Computed values

According to hybrid DFT (HSE06), LuAlO3 (space group Pnma) has a theoretical bandgap energy of 7.84 eV.

According to r2SCAN+D4, AlOI (space group No. 59) has a minimum energy spacing between the highest and second-highest valence bands near the band edge of 0.00 eV, a hole effective mass in the lightest direction of 0.24 mₑ, a largest principal effective mass of holes of 26.65 mₑ, an energy separation to the next band at the valence band maximum of 0.08 eV and an average in-plane hole effective mass of 0.41 mₑ.

According to DFT (r2SCAN), BaP (space group Fm-3m) has a mean atomic volume of 35.9 A^3/atom.

According to DFT (r2SCAN), TiF$_4$ (space group No. 139) has a theoretical bandgap energy of 3.48 eV.

At the r2SCAN+rVV10 level, Ta$_4$VRu$_3$ (space group No. 123) shows a frequency ν$_{NQR}$ of the highest ⁵¹V NQR transition of 0.90 MHz.

According to hybrid DFT (HSE06), K3BiF6 (space group Fm-3m) has a ΔE$_f$ of -2.63 eV per atom.

At the DFT (r2SCAN) level, LuPO4 (space group I41/a) shows a ΔE$_f$ of -3.18 eV per atom. Experimentally, LuPO4 (I41/amd) has a formation enthalpy of -1956 kJ/mol (powder, 298.15 K, oxide-melt solution calorimetry).

According to DFT (r2SCAN), TiSnO$_4$ (space group No. 13) (temperature: 300) has a four-phonon scattering fraction for heat-carrying modes at room temperature from the Boltzmann transport equation with r2SCAN of 3 % and a Λ$_{50}$ at room temperature (phonon BTE, r2SCAN) of 61.6 nm.

At the DFT (r2SCAN) level, NaBaBr$_3$ (space group No. 63) shows a total magnetic moment per atom of 0.00 μB per atom.

According to DFT (r2SCAN), Sr$_2$Pt (space group No. 62) (no spin) has a mean atomic volume of 35.4 A^3/atom.

According to PBE0, BeP$_2$O$_4$F$_4$ (space group No. 5) has a mean atomic volume of 16.9 A^3/atom.

According to DFT (r2SCAN), simmonsite (Na$_2$LiAlF$_6$) has a volumetric mass density of 3.11 g/cm3, an energy relative to competing phases of 0 meV/atom and a cohesion energy of 4.70 eV per atom.

At the DFT (r2SCAN) level, Hf$_2$CP (space group No. 194) shows a line resistivity at 8 nm linewidth and 300 K (square cross-section, r2SCAN) of 28.2 μΩ cm.

At the DFT (r2SCAN) level, CsCaTaO4 (space group I-4, No. 82) shows a mean atomic volume of 25.7 A^3/atom.

At the r2SCAN+U level, CsMnCrI$_6$ (space group No. 5) shows a ΔE$_f$ of -0.81 eV per atom.

At the r2SCAN+rVV10 level, PbBr$_2$ (space group No. 225) shows a lowest optical phonon frequency of 53 cm-1 and a highest phonon frequency of 135 cm-1.

At the DFT (r2SCAN) level, RbBiF6 (space group P42/m) shows a mean atomic volume of 18.8 A^3/atom. As measured, RbBiF6 (R-3) has a volume of 16.93 Å³/atom (diffraction).

At the DFT-PBE level, HfTa$_4$N$_3$ (space group No. 166) shows a total magnetic moment per atom of 0.00 μB per atom.

According to DFT (r2SCAN), IrSbAs (space group No. 14) (remark: without LO-TO splitting) has an ω$_{max}$(Γ) of 255 cm-1.

According to DFT-PBEsol, NaPdH$_2$ (space group No. 123) has a mean atomic volume of 10.7 A^3/atom.

According to DFT (r2SCAN), cubic inverse perovskite Ba$_3$SnN (remark: the magnetic order is undecided) has a maximum local magnetic moment of 0.34 μ_B, a spontaneous magnetization of 0.00 T, an abs(P(E$_F$)) of 0.0 % and an energy of the lowest non-ferromagnetic order relative to the ferromagnetic state of -3 meV per magnetic atom.

According to r2SCAN+rVV10, Cs3Sn2Br9 (space group P3m1) has a volumetric mass density of 4.48 g/cm3, an energy relative to competing phases of 6 meV/atom and a cohesion energy of 3.03 eV per atom.

At the DFT (r2SCAN) level, LaMg$_2$Pd (space group No. 63) shows a total magnetic moment per atom of 0.00 μB per atom.

According to r2SCAN+rVV10, PdRuAs$_2$S$_2$ (space group No. 4) has a lowest optical phonon frequency of 131 cm-1 and a maximum zone-center phonon frequency with LO-TO splitting of 384 cm-1.

According to hybrid DFT (HSE06), Rb$_2$AgInF$_6$ (space group No. 225) has a ΔE$_f$ of -2.48 eV per atom.

According to DFT (r2SCAN), Lu$_2$HgO$_2$Br$_4$ (space group No. 12) has a total magnetic moment per atom of 0.00 μB per atom.

According to r2SCAN+rVV10, LiBF$_4$ (space group No. 141) has a theoretical min. direct gap of 10.18 eV.

At the r2SCAN+rVV10 level, Ca$_3$PdO$_4$ (space group No. 71) shows a volumetric mass density of 4.60 g/cm3, an energy relative to competing phases of 49 meV/atom and a cohesion energy of 5.41 eV per atom.

At the r2SCAN+rVV10 level, Cs2CuHCl6 (space group C2/m) shows a ΔE$_f$ of -1.35 eV per atom.

According to DFT (r2SCAN), CsGa2F7 (space group P4/mmm) has an electronic part of the relative permittivity (ε$_{el}$) of 2.20, a wavenumber of the lowest optical phonon at the Γ point of 64 cm-1 and a maximum zone-center phonon frequency with LO-TO splitting of 681 cm-1.

According to DFT (r2SCAN), Li$_4$Sr$_3$Mg$_{13}$P$_4$ (space group No. 129) has a volumetric mass density of 2.32 g/cm3, an energy relative to competing phases of 48 meV/atom, a cohesion energy of 2.48 eV per atom and a N(E$_F$) of 0.23 per eV per atom.

According to DFT (r2SCAN), Na$_2$Au$_6$In$_5$ (space group No. 200) has a maximum phonon frequency ω$_{max}$ at the Gamma point (no NAC) of 170 cm-1, a lowest optical phonon frequency of 32 cm-1 and a ν(Na) for oscillation in unison with its own images of 145 cm-1.